| compound | space group | case | theory | remark | result | lab value |
|---|---|---|---|---|---|---|
| NaN3 | R-3m | (10-10) surface, 10.5 Å film | MACE-MPA-0 (machine-learned potential) | - | surface energy σ 0.46 J m⁻² | - |
| (001)-oriented Ni1 P1 Ti1 surface | Pnma, orthorhombic | 13.7 Å thick layer | r²SCAN | - | electron work function 3.80 eV | - |
| (100)-oriented Cl1 La1 Se1 surface | Pnma, orthorhombic | 15.0 Å thick layer | HISS | - | computed smallest direct gap 2.468 eV | - |
| (110)-oriented In3 Pd1 Sc4 surface | P4/mmm, tetragonal | 7.0 Å thick layer | HSE | - | density of electronic states g(E) within roughly 0.2 eV on either side of the Fermi level 0.619 states/eV per atom | - |
| (100)-oriented Cu2 S3 Sn1 surface | Cmc21, orthorhombic | 11.4 Å thick layer | MS1 | - | VBM depth below vacuum 4.89 eV | Cu2 S3 Sn1 (Cc): ionisation energy = 5.18 eV (powder, photoemission yield spectroscopy) |
| (11-20)-oriented Ca1 Si1 Zn1 surface | P63/mmc, hexagonal | 8.4 Å thick layer | GGA-PBEsol | - | surface energy σ 1.24 J m⁻² | - |
| ordered Hf2In0.5Ga0.5N | P-6m2, hexagonal | O(N) defect, 1 out of 8 | GGA-PBEsol | doubtful | ΔE_sub -0.61 eV | - |
| (101)-oriented Co3 Si1 surface | I4/mcm, tetragonal | 6.0 Å thick layer | r²SCAN | - | surface energy σ 1.81 J m⁻² | - |
| (010)-oriented Ag1 S3 Sc1 Sn1 surface | Cmcm, orthorhombic | 13.7 Å thick layer | HSE | - | VBM depth below vacuum 5.48 eV | - |
| Co2 La3 Lu1 Sn5 | Cm, monoclinic | - | GGA-PBEsol | - | formation energy per atom -0.62 eV/atom | - |
| H1 K1 | Fm-3m, cubic | V(H)^{0} defect, cell size N_atoms = 32 | GGA-PBEsol | - | computed largest spacing between adjacent energy levels near the Fermi level 2.227 eV; computed energy gap between occupied and unoccupied states 0.600 eV | - |
| (10-10)-oriented Al3 Ge2 Hf3 Pt1 surface | P-62m, hexagonal | 11.7 Å thick layer | SG4 | doubtful: it includes the strain energy of another functional's geometry | surface energy σ 1.57 J m⁻² | - |